How well do first-principles methods describe Hf2Al (I4/mcm)?

### Density
| source | value | notes |
|---|---|---|
| r2SCAN+rVV10 | 10.59 g/cm³ | calculated |
| PBE | 10.42 g/cm³ | calculated |
| r2SCAN | 10.5 g/cm³ | calculated |
| PBEsol | 10.74 g/cm³ | calculated |
| expt. | 10.283 g/cm³ | X-ray |

### Lattice constant a
| source | value | notes |
|---|---|---|
| PBE | 6.823 Å | calculated |
| r2SCAN | 6.804 Å | calculated |
| PBEsol | 6.748 Å | calculated |
| expt. | 6.785 Å | CuAl2 type |

### Lattice constant c
| source | value | notes |
|---|---|---|
| PBEsol | 5.186 Å | calculated |
| PBE | 5.258 Å | calculated |
| r2SCAN | 5.242 Å | calculated |
| expt. | 5.372 Å | - |